First-principles data

monoclinic (C2H8N)2(Br2)Br2 (No. 12) by r2SCAN+D4 => average volume per atom 12.0 Å³ per atom
rhombohedral La2Au7Sb3 (No. 155) by DFT-r2SCAN => bulk modulus B 87 GPa
rhombohedral (PCl4)(SO3Cl) (No. 146) by r2SCAN+D4 => E_form -0.97 eV per atom
monoclinic PbSnMo2S6 (No. 7) by r2SCAN+rVV10 => average volume per atom 21.3 Å³ per atom
orthorhombic Y4BiO4Br (No. 74) by DFT-r2SCAN => net spin moment 0.00 μB/atom
orthorhombic Ba2BeAs2 (No. 72) by DFT-HSE06 => calculated minimum direct energy gap 1.18 eV
rhombohedral Cs3Au3Bi2 (No. 166) by DFT-HSE06 => calculated band gap Eg 1.53 eV
La2CrO6 (C2/c) by DFT-HSE06 => calculated band gap Eg 3.30 eV [lab value: band gap = 2.39 eV (powder, diffuse reflectance absorption edge)]